DFT results

## hexagonal NbS2 in P63/mmc, #194
r²SCAN+D3(BJ) results
remark: without LO-TO splitting
highest-frequency Γ mode without LO–TO splitting: 415 cm^-1
experiment: NbS2 (3-layer polytype, R3m): highest zone-centre phonon = 450 cm⁻¹ (Raman spectroscopy)